Within PBEsol+D3, a nanosheet of In2Te3 (indium(III) telluride) in R-3m (3-layer slab) is found to have a density of states within about 0.2 eV of the Fermi level of 0.323 states/eV per atom.
Within PBE+D4, Ga3AsBi2 (010) in Imm2 (slab thickness = 6.5 Å) (remark: doubtful) is found to have a density of states within about 0.2 eV of the Fermi level of 0.128 states/eV per atom.
A (010)-oriented slab of FeSb2 (iron diantimonide) (thickness ≈ 13 Å, As substituted for the outermost Sb) was studied in GGA-PBE, where its density of states within about 0.2 eV of the Fermi level equals 0.632 states/eV per atom, its spin polarisation near the Fermi level equals -34.39 % and its largest spin moment on one atom equals 1.434 μB.
Within GGA-PBE, Ti2MoAl (110) in Fm-3m (slab thickness = 8.9 Å) is found to have a density of states within about 0.2 eV of the Fermi level of 1.010 states/eV per atom.
L11 NiCu (11-20) (slab thickness = 6.2 Å) was studied in DFT-LDA, where its density of states within about 0.2 eV of the Fermi level equals 1.225 states/eV per atom.
Within GGA-PBEsol, a (110)-oriented slab of LaAlGe (lanthanum aluminum germanide) (thickness ≈ 8 Å, Sn substituted for the outermost Al) is found to have a density of states within about 0.2 eV of the Fermi level of 0.478 states/eV per atom.
A (10-10)-oriented slab of TaNbC2 (thickness ≈ 8 Å, P substituted for the outermost C) was studied in GGA-PBEsol, where its density of states within about 0.2 eV of the Fermi level equals 0.678 states/eV per atom.
TiOBr (titanium oxybromide) in Pmmn was studied in vdW-DF-cx, where its density of states within about 0.2 eV of the Fermi level equals 0.534 states/eV per atom.
Within GGA-PBEsol, FeB-type titanium monosilicide (100) in Pnma (slab thickness = 9.7 Å) is found to have a density of states within about 0.2 eV of the Fermi level of 0.545 states/eV per atom.
Within GGA-PBEsol, NiSb2 (nickel diantimonide) in Pnnm is found to have a density of states within about 0.2 eV of the Fermi level of 0.412 states/eV per atom.
Cu3Sn (0001) in P63/mmc (slab thickness = 8.5 Å) was studied in MS2, where its density of states within about 0.2 eV of the Fermi level equals 0.284 states/eV per atom.
Within GGA-PBE, a (110)-oriented slab of InP (indium phosphide) (roughly 8 angstroms thick) is found to have a density of states within about 0.2 eV of the Fermi level of 0.332 states/eV per atom.
Within GGA-PBE, a (100)-oriented slab of Ni2GeSi (thickness ≈ 9 Å, Pt substituted for the outermost Ge) is found to have a density of states within about 0.2 eV of the Fermi level of 0.544 states/eV per atom.
A (101) film of SrFe2As2 (about 8 Å thick, with Bi for the outermost As) was studied in GGA-PBE, where its density of states within about 0.2 eV of the Fermi level equals 0.806 states/eV per atom, its spin polarisation near the Fermi level equals -1.46 % and its largest spin moment on one atom equals 2.250 μB.
Within r2SCAN meta-GGA, a (101)-oriented slab of BaMn2P2 (roughly 11 angstroms thick) is found to have a density of states within about 0.2 eV of the Fermi level of 0.491 states/eV per atom, a spin polarisation near the Fermi level of -7.64 % and a largest spin moment on one atom of 3.024 μB.
Within GGA-PBEsol, Ti2VN3 (110) in I4/mmm (slab thickness = 8.3 Å) is found to have a density of states within about 0.2 eV of the Fermi level of 0.595 states/eV per atom.
NaHg2 (10-10) in P6/mmm (slab thickness = 13.5 Å) was studied in r2SCAN meta-GGA, where its density of states within about 0.2 eV of the Fermi level equals 0.374 states/eV per atom.
Within WC, Ni3Al4 in C2/m is found to have a density of states within about 0.2 eV of the Fermi level of 0.507 states/eV per atom.
SnSiGe2 in R3m was studied in DFT-LDA (remark: doubtful), where its density of states within about 0.2 eV of the Fermi level equals 0.065 states/eV per atom.
ThPb (11-20) in R-3m (slab thickness = 5.2 Å) was studied in GGA-PBEsol, where its density of states within about 0.2 eV of the Fermi level equals 1.216 states/eV per atom.
Within DFT-LDA, the (11-20) surface of PtSeTe in P3m1 (9.8 Å film) is found to have a density of states within about 0.2 eV of the Fermi level of 0.305 states/eV per atom.
The (001) surface of MnTe2 in Pa-3 (9.6 Å film) was studied in GGA-PBE, where its density of states within about 0.2 eV of the Fermi level equals 0.663 states/eV per atom, its spin polarisation near the Fermi level equals -5.03 % and its largest spin moment on one atom equals 3.594 μB.
A nanosheet of Hf2SSeTe2 in Cm (1 ML) was studied in PBE+D3(BJ) (remark: doubtful), where its density of states within about 0.2 eV of the Fermi level equals 0.162 states/eV per atom.
Within GGA-PBEsol, a (110)-oriented slab of Ra (radium) (thickness ≈ 11 Å, Hf substituted for the outermost Ra) is found to have a density of states within about 0.2 eV of the Fermi level of 2.130 states/eV per atom.
Within GGA-PBEsol, L10 PtFe in P4/mmm is found to have a density of states within about 0.2 eV of the Fermi level of 0.644 states/eV per atom, a mean Fermi velocity of 5.069 10⁵ m/s, a spin polarisation near the Fermi level of -35.52 % and a largest spin moment on one atom of 2.851 μB. In experiments on it, the ordered moment is 2.8 μB (for Fe, by neutron diffraction, on a bulk sample).
Within GGA-PBEsol, B33 ZrNi (001) (slab thickness = 8.0 Å) is found to have a density of states within about 0.2 eV of the Fermi level of 0.914 states/eV per atom.
Within PBE+rVV10L, a (100)-oriented slab of TaNb (film thickness ~10 Å, {100}-oriented with respect to the parent cubic axes, Hf in place of the outermost Nb) (remark: doubtful) is found to have a density of states within about 0.2 eV of the Fermi level of 0.954 states/eV per atom.
A (11-20)-oriented slab of CaAlSi (ca. 10 Å thick, in the ordered crystal's own setting, outermost Ca sites occupied by Ba) was studied in MS2, where its density of states within about 0.2 eV of the Fermi level equals 0.445 states/eV per atom.
The (110) surface of NiMg in Pm-3m (12.8 Å film) was studied in GGA-PBE, where its density of states within about 0.2 eV of the Fermi level equals 0.531 states/eV per atom.
ScAuGe in P63mc was studied in GGA-PBEsol (remark: doubtful), where its density of states within about 0.2 eV of the Fermi level equals 0.183 states/eV per atom.
Within GGA-PBE, GdPd3 (111) in Pm-3m (slab thickness = 9.4 Å) (remark: doubtful) is found to have a density of states within about 0.2 eV of the Fermi level of 0.435 states/eV per atom and a spin polarisation near the Fermi level of 4.92 %.
SnGeSi in Ima2 was studied in RPBE, where its density of states within about 0.2 eV of the Fermi level equals 0.080 states/eV per atom.